KIBr (C2/m)
functional: mBEEF
volume: 45.2 Å³/atom

Zr-Cu-Zn compound Zr3CuZn2 (P4/mmm)
functional: r²SCAN
volume: 18.0 Å³/atom

VMoN2 (Pnnm)
functional: GGA-PBEsol
volume: 9.1 Å³/atom

Mg2Cd2SSe3 (P3m1), +1% biaxial strain in the (11-20) plane
functional: WC
volume: 26.4 Å³/atom

yttrium niobium oxide YNbO4 (I41/amd)
functional: MACE-MPA-0 (machine-learned potential)
volume: 15.2 Å³/atom
experiment: YNbO4 (C2/c): volume = 12.22 Å³/atom (diffraction)

potassium scandium oxide KScO2 (P63/mmc)
functional: SevenNet-l3i5 (machine-learned potential)
volume: 14.1 Å³/atom

Mg-Ru-Cu-Sn compound MgRuCuSn (F-43m)
functional: PET-OMat-S (machine-learned potential)
volume: 16.0 Å³/atom

RaMg2SeS2 (Immm)
functional: HSE
volume: 24.9 Å³/atom

Cd-La-Y compound Cd4LaY (F-43m)
functional: mBEEF
volume: 24.9 Å³/atom

scandium indium aluminum nitride Sc2InAlN4 (R-3m), +2% uniaxial strain along [0001]
functional: r²SCAN
volume: 11.1 Å³/atom

copper aluminum chloride CuAlCl4 (C2)
functional: PET-OMat-S (machine-learned potential)
volume: 27.3 Å³/atom
experiment: CuAlCl4 (Pna21): volume = 25.06 Å³/atom (293 K, diffraction)

chalcopyrite AgTlSe2
functional: AM05
volume: 29.6 Å³/atom
experiment: AgTlSe2 (P-31m): volume = 28.01 Å³/atom (diffraction)

BaSi2 (P63/mmc)
functional: PET-OMat-S (machine-learned potential)
volume: 25.6 Å³/atom
experiment: BaSi2 (P-3m1): volume = 25.20 Å³/atom (diffraction)

NaBC (P63/mmc)
functional: HSE
volume: 9.4 Å³/atom

zinc cadmium mercury sulfide ZnCd2HgS4 (P-42m)
functional: rev-vdW-DF2
volume: 24.5 Å³/atom

cadmium silver vanadium sulfide CdAg2VS4 (I-4)
functional: r²SCAN
volume: 22.8 Å³/atom